Computed values

According to DFT (PBEsol), a 2D sheet of WSSe has a theoretical minimum direct energy gap of 1.832 eV.

According to HSE06@PBE, ordered Na$_{2}$AuSb$_{0.5}$As$_{0.5}$ (Amm2, #38) (biaxial ε$_{∥}$ = +1.5%, (100) plane) has a theoretical minimum direct energy gap of 0.767 eV.

At the HSE06@PBE level, B$_{3}$NP$_{2}$ (P3m1, #156) (uniaxial strain ∥ [11$\bar{2}$0]: +0.75%) shows a theoretical minimum direct energy gap of 1.357 eV.

Experimentally, In3AlP4 (alloy, P63mc) has a band gap of 2.05 eV (nanostructure, 300 K, cathodoluminescence). According to HSE06@PBE, In3AlP4 (P-4m2) has a theoretical minimum direct energy gap of 1.888 eV.

According to HSE06@PBE, a sheet of GeS (+1.6% uniaxial strain in its plane, at right angles to a shortest lattice vector, other dimensions held) has a theoretical minimum direct energy gap of 2.165 eV.

Experimentally, Al0.5Ga1.5O3 (alloy, monoclinic beta, C2/m) has a band gap of 5.15 eV (film, XPS energy loss onset). According to optB88-vdW, ordered Al$_{0.5}$Ga$_{1.5}$O$_{3}$ (Cm, #8) has a theoretical minimum direct energy gap of 2.744 eV.

According to HSE03, Sn$_{3}$Sr$_{2}$BaO$_{6}$ (C2, #5) (biaxial ε$_{∥}$ = -3.6%, (001) plane) has a theoretical minimum direct energy gap of 0.576 eV.

At the r²SCAN+rVV10 level, ZrSr$_{2}$GeO$_{6}$ (Amm2, #38) shows a theoretical minimum direct energy gap of 3.628 eV.

According to PBE+D3(BJ), KCsO (F$\bar{4}$3m, #216) (under biaxial strain of +1.6% in the (111) plane, other dimensions fixed) has a theoretical minimum direct energy gap of 2.524 eV.

At the HSE06 hybrid DFT level, InScO$_{3}$ (R$\bar{3}$, #148) (biaxial ε$_{∥}$ = -1%, (0001) plane) shows a theoretical minimum direct energy gap of 4.713 eV.

At the PBE+D3(BJ) level, BiSbSTe$_{2}$ (Cm, #8) (under biaxial strain of +1.6% in the (100) plane, other dimensions fixed) shows a theoretical minimum direct energy gap of 0.241 eV.

According to HSE06@PBE, Ga3AlP2As2 (Pmm2) (+1% uniaxial strain along [001]) has a theoretical minimum direct energy gap of 1.824 eV.

According to PBE+D3(BJ), LuOI (P4/nmm, #129) (biaxial ε$_{∥}$ = +1%, (001) plane) has a theoretical minimum direct energy gap of 3.405 eV.

According to PBE0@PBE, ordered Ga$_{0.25}$Al$_{0.75}$P$_{0.25}$As$_{0.75}$ (Cm, #8) (+1.6% strain along [010], no Poisson relaxation) has a theoretical minimum direct energy gap of 2.647 eV.

At the DFT (PBEsol) level, scheelite WSrO$_{4}$ (I4$_{1}$/a, #88) (under an applied pressure of 2 GPa) shows a theoretical minimum direct energy gap of 4.332 eV.

Experiment gives unstrained TiBaO3 (tetragonal, P4mm) a smallest direct gap of 3.05 eV (single crystal, 298 K, from k^2 extrapolation, optical absorption edge). At the GW (G0W0 from PBE) level, rhombohedral TiBaO$_{3}$ (R3m, #160) (uniaxial strain ∥ [0001]: +1.5%) shows a theoretical minimum direct energy gap of 4.238 eV.

At the PBE0@PBE level, ordered Hg$_{0.25}$Zn$_{0.75}$S$_{0.5}$Se$_{0.5}$ (Amm2, #38) (biaxial ε$_{∥}$ = -1%, (010) plane) shows a theoretical minimum direct energy gap of 2.606 eV.

According to PBE0, AlGa$_{3}$In$_{2}$N$_{6}$ (P3m1, #156) has a theoretical minimum direct energy gap of 3.099 eV.

At the HSE06@PBE level, ordered Mg$_{0.5}$Zn$_{0.5}$S$_{0.5}$Se$_{0.5}$ (P3m1, #156) shows a theoretical minimum direct energy gap of 3.057 eV.

According to LDA (VWN), BSb (P$\bar{6}$m2, #187) (remark: doubtful: the gap is so narrow that the bands may be crossed or inverted) has a theoretical minimum direct energy gap of 0.205 eV.

At the GLLB-SC level, ordered Cd$_{0.5}$Zn$_{0.5}$Te (R3m, #160) shows a theoretical minimum direct energy gap of 1.430 eV.

Experiment gives unstrained MoTe2 (P63/mmc) a smallest direct gap of 1.03 eV (room-temperature photoluminescence). At the HSE06@PBE level, 2H-MoTe$_{2}$ (P6$_{3}$/mmc, #194) (biaxial ε$_{∥}$ = +0.75%, (0001) plane) shows a theoretical minimum direct energy gap of 1.410 eV.

According to B3LYP, ordered Ba$_{0.5}$Sr$_{0.5}$Zr$_{0.5}$Ti$_{0.5}$O$_{3}$ (F$\bar{4}$3m, #216) (under biaxial strain of +2% in the (001) plane, other dimensions fixed) has a theoretical minimum direct energy gap of 4.061 eV.

At the HSE06@PBE level, In5GaP6 (Pm) (-4.5% uniaxial strain along [010], other dimensions held) shows a theoretical minimum direct energy gap of 1.524 eV.